| Compound | Space group | Case | observed | Theory | Atomic volume [A^3/atom] |
|---|---|---|---|---|---|
| trigonal BaCu₂GeS₄ | P3₁21, No. 152 | +1.6% (0001) biaxial strain | unstrained BaCu2GeS4 (P31): volume = 21.65 Å³/atom (diffraction) | GGA-PBEsol | 21 |
| cubic CuPt₃Cd₈ | Pm3̄m, No. 221 | - | - | HSE06 hybrid DFT | 22 |
| tetragonal Sr₄ZnIn | P4/mmm, No. 123 | - | - | GGA-PBEsol | 37 |
| Ga4NP2Sb | R3m | - | - | DFT-LDA | 19 |
| BaMg2P2 | P-3m1 | - | - | SevenNet-0 (machine-learned potential) | 26 |
| orthorhombic SrAuSb | Amm2, No. 38 | - | SrAuSb (P63/mmc): volume = 27.40 Å³/atom (diffraction) | SOGGA11 | 30 |
| hexagonal NbCd₂ | P6/mmm, No. 191 | - | - | r2SCAN meta-GGA | 19 |
| thortveitite-type Y₂Si₂O₇ | - | - | volume = 12.92 Å³/atom (280 K, diffraction) | mBEEF | 13 |
| tetragonal CdSb₂ | I4₁22, No. 98 | +0.75% (110) biaxial strain | - | DFT-LDA | 30 |
| tetragonal Ni₂AuGa | P4/mmm, No. 123 | -1.2% (001) biaxial strain | - | r²SCAN+rVV10 | 13 |
| InGa5Sb6 | R3 | +1% biaxial strain in the (0001) plane | - | r2SCAN meta-GGA | 30 |
| B2 ZnMn | Pm3̄m, No. 221 | - | volume = 14.47 Å³/atom (diffraction) | r2SCAN meta-GGA | 14 |
| rhombohedral Al₄BAs₃Sb₂ | R3m, No. 160 | pressurized to 2 GPa | - | PET-OMat-S (machine-learned potential) | 24 |
| monoclinic YScC | P2/m, No. 10 | - | - | GGA-PBEsol | 20 |
| tetragonal InGa₂AlSb₄ | I4̄, No. 82 | - | - | r²SCAN+SOC | 30 |
| rhombohedral CdCl₂ | R3̄m, No. 166 | - | - | HSE06+D3(BJ) | 24 |